Calculated properties

AlAsGaSb in R3m by MACE-MPA-0 (machine-learned potential) → elastic constant C44 24.04 GPa
Al3As2P in P3m1, point defect V(P)^×, +1.2% biaxial strain in the (0001) plane (cubic {111}), 24-atom supercell, referenced to the pure elements by PBE+D3 (remark: doubtful: it includes the strain energy of another functional's geometry) → formation energy 4.0 eV
Si in C2/m, point defect V(Si)^× (site 2 of 4), 48-atom supercell by PBE (remark: doubtful: the moment doesn't fit the electron count, so bands are partly filled on this k-mesh) → net spin moment of the cell 0.750 μB, largest spin moment on one atom 0.172 μB
ordered Sn0.5Si0.5O2 in P-421m by rigid-ion Morse (force field) → volume 10 Å³/atom
rock salt PbSe(1 1 0) surface in Fm-3m, 8.6 Å thick film by PBE+SOC (remark: doubtful: it includes the strain energy of another functional's geometry) → surface energy 0.3 J/m2
FeB-type SiTi by PBEsol → lattice constant a 6.461 Å, lattice constant b 3.625 Å, lattice constant c 4.967 Å, density 4.336 g/cm³, mean distance to the nearest neighbour 2.470 Å, shortest distance between two atoms 2.394 Å [experiment: a = 6.55, b = 3.64, c = 4.99 Å (published cell of synthetic SiTi, on the paper's own axes), density = 4.34 g/cm³ (FeB type)]
GeSi2O6 in C2, N substituting for O (site 3 of 3), 4.17% N by r2SCAN+D3(BJ) → net spin moment of the cell 1 μB, largest spin moment on one atom 0.577 μB
Zr2GaBi in Amm2, (010) surface, 5.9 Å film by PET-OMAD-S (machine-learned potential) → surface energy 1.5 J/m2
rock salt NTi(1 1 0) surface, 9.0 Å thick film by PBE → surface energy 2.6 J/m2
Ga2GeO7Si(0 1 0) surface in Cm, 8.1 Å thick film by LDA → calculated smallest direct gap 1.947 eV
ordered ZnS0.8Se0.2(0 1 0) surface in Cm, 7.7 Å thick film by PET-OMAD-S (machine-learned potential) → surface energy 0.5 J/m2
FeSnAs in Pmn21, (100) surface, 7.5 Å film by PBEsol (remark: doubtful) → mean distance to the nearest neighbour 2.290 Å, distance between the film's outermost nuclei 6.162 Å, shortest distance between two atoms 2.154 Å